Computed values

LaFe2C2 (Fmmm) / HSE / volume per atom 12 A^3/atom
CuInY (I4mm, no. 107) / HSE / computed band gap E_g 0.0 eV
HgCN2 (P21/c, no. 14) / rVV10 / volume per atom 16 A^3/atom; vs experimental value: volume 15.25 Å³/atom (diffraction)
InZnY2 (P4/mmm, no. 123), +1.2% [001] uniaxial strain / HISS (remark: without LO-TO splitting) / maximum zone-center phonon frequency (no LO-TO splitting) 157 1/cm
Ag3Al (Cmmm), on the lattice of Zn3Al / PET-MAD-S 1.6 (machine-learned potential) / frequency of the lowest Γ-point optical mode (negative values denote imaginary frequencies) 57.32 1/cm
SnPb6Se7 (I4/mmm, no. 139) / r²SCAN / mass per unit volume 7.784 g/cc / average nearest-neighbor distance 3.059 Å / unit-cell edge length a 4.354 Å / lattice constant c 43.10 Å / mean distance between the tin site and the 6 closest atoms 3.058 Å
CrBaF6 (R-3m, no. 166), (0001) biaxial strain, ε = +1% / GGA-PBEsol (remark: without LO-TO splitting) / maximum zone-center phonon frequency (no LO-TO splitting) 598 1/cm
Zn3La2Sr (P4/mmm, no. 123) / HSE / ΔE_f -0.3 eV atom⁻¹
AgZnPd10 (C2/m, no. 12) / HSE / ΔE_f -0.2 eV atom⁻¹
GaCdAsS (R3m, no. 160), (0001) biaxial strain, ε = -2% / evGW0@PBEsol / computed E_g (direct) 1.432 eV
CuCN (P6mm), on the lattice of AuCN / sX-LDA / computed E_g (direct) 3.950 eV
Ba2As (Fm-3m) / r2SCAN-L / density of states N(E) averaged over approximately E_F ± 0.2 eV 0.666 states/eV per atom / Fermi velocity averaged over the Fermi surface 3.808 10⁵ m/s